First-principles data

- PbGeP2 [I-42d]: MS1 (remark: doubtful: the gap is so narrow that the bands may be crossed or inverted) calculated band gap 0.03 eV
- Ge2Ga2Te5 [P-3m1], +1% biaxial strain parallel to (0001): DFT-LDA calculated band gap 0.00 eV
- Nb10Pb7 [P-31m], -2.4% biaxial strain in the (0001) plane, other dimensions held: HSE06 hybrid DFT calculated band gap 0.00 eV
- WS2 [P-6m2], at a pressure of 3 GPa: DFT-LDA calculated band gap 1.10 eV; vs measured: WS2 (P-6m2): optical gap 2.0 eV (film, 1 layer, photoluminescence)
- As2O3 [R3m], -3% uniaxial strain along [1-100]: r2SCANh calculated band gap 4.48 eV; vs measured: unstrained As2O3 (phase not stated): band gap 4.0 eV (approximate value)
- V2Se3Te [R3m]: HISS calculated band gap 0.00 eV
- MnBiO4 [I41/amd], ferromagnetic alignment: TASK calculated band gap 0.00 eV
- V3Se2Te4 [P3m1], FM: HSE06+D3(BJ) calculated band gap 0.00 eV
- C10H6B2F4N4 [C2/m], at a pressure of 4 GPa: DFT-LDA calculated band gap 3.45 eV
- Li3NbO4 [I-42m]: DFT (PBEsol) calculated band gap 5.32 eV
- TaO2 [P21/c]: HSE06 hybrid DFT calculated band gap 1.03 eV; vs measured: TaO2 (P42/mnm): band gap 0.3 eV (film, spectroscopic ellipsometry)
- Hg2Mg3S4Se [I-4m2]: sX-LDA calculated band gap 1.94 eV
- WZrTe4 [Cmm2]: vdW-DF calculated band gap 0.00 eV
- Ti5Mo4Ru [P4/mmm]: HSE06 hybrid DFT calculated band gap 0.00 eV
- Ge2SnO4 [C2/m]: HSE06 hybrid DFT calculated band gap 2.50 eV
- Ag2CdZn3Ga2S8 [P1], -1.5% uniaxial strain parallel to [010]: HSE06 hybrid DFT calculated band gap 2.68 eV
- TaPtS2Se2 [P2/m], at 8 GPa: OFR2 calculated band gap 0.00 eV
- Zn3Sn3Se2Te4 [C2/m]: HSE06 hybrid DFT calculated band gap 0.00 eV
- HfAu8 [I4/mmm]: HSE06 hybrid DFT calculated band gap 0.00 eV
- BaAg2SiS3Se [Cmm2]: HSE06 hybrid DFT calculated band gap 1.82 eV
- Rb3KCu2P2 [Pm]: BEEF-vdW calculated band gap 1.10 eV
- Pb2CdSnSe4 [R-3m]: BEEF-vdW calculated band gap 0.45 eV
- Mg2HgZn2Te5 [R3m]: HSE12 calculated band gap 1.70 eV
- TlNO2 [P3121], -1.2% biaxial strain parallel to (0001): optB88-vdW calculated band gap 1.62 eV